Computed values

compound & symmetry & system & theory & remark & result & experiment \\
\hline
lithium tungsten oxide Li$_4$WO$_4$ & I4/m & - & PBE & - & theoretical band gap 0.0 eV & - \\
rutile GeO2 & P42/mnm & - & PBE & - & volume 10 Å³/atom & volume = 9.23 Å³/atom (diffraction) \\
WAs & I41md & on the lattice of TaAs & r²SCAN & - & mean distance to the nearest neighbour 2.617 Å; mean distance from the W site to its 6 nearest neighbours 2.618 Å & - \\
Bi1 Sb1 Te3 & P2/m & +3% strain along [010], no Poisson relaxation & HSEsol & - & theoretical smallest direct gap 0.381 eV & - \\
Al1 As1 In2 P2 & Cm & - & PBEsol & doubtful & mean electronic relative permittivity 11.08; long-wavelength refractive index (mean over directions) 3.328 & - \\
Ge2 S1 Te1 & Pm & +1.6% biaxial strain in (100), no Poisson relaxation & PBE & - & mean in-plane stress, positive in tension 0.808 GPa & - \\
intermetallic KPb$_2$ & Fd-3m & - & PBE & - & longitudinal speed of sound in a polycrystal 2.152 km/s; transverse speed of sound in a polycrystal 0.991 km/s; elastic Debye temperature 99.71 K & - \\
intermetallic CaAl$_2$ & I4/mmm & fixed CaCd$_2$ cell & PBE & - & mean Fermi velocity 8.450 10⁵ m/s & - \\
zincblende SiGe & - & - & GW (G₀W₀@PBE) & - & theoretical smallest direct gap 2.193 eV & - \\
scandium aluminum nitride ScAlN$_2$ & R-3m & -1% equibiaxial strain in (11-20) & PBE & - & theoretical smallest direct gap 2.531 eV & - \\
chromium tungsten nitride CrWN$_2$ & P-3m1 & - & PBE & doubtful & density of states within about 0.2 eV of the Fermi level 0.650 states/eV per atom; mean Fermi velocity 4.600 10⁵ m/s & - \\
lithium lanthanum antimonide LiLaSb$_2$ & P4/nmm & -0.75% equibiaxial strain in (001) & PBEsol & - & lattice constant a 4.309 Å; lattice constant c 10.99 Å; density 6.337 g/cm³; mean distance to the nearest neighbour 2.967 Å; shortest distance from La to its first shell of neighbours 3.250 Å; longest distance from La to its first shell of neighbours 3.610 Å & - \\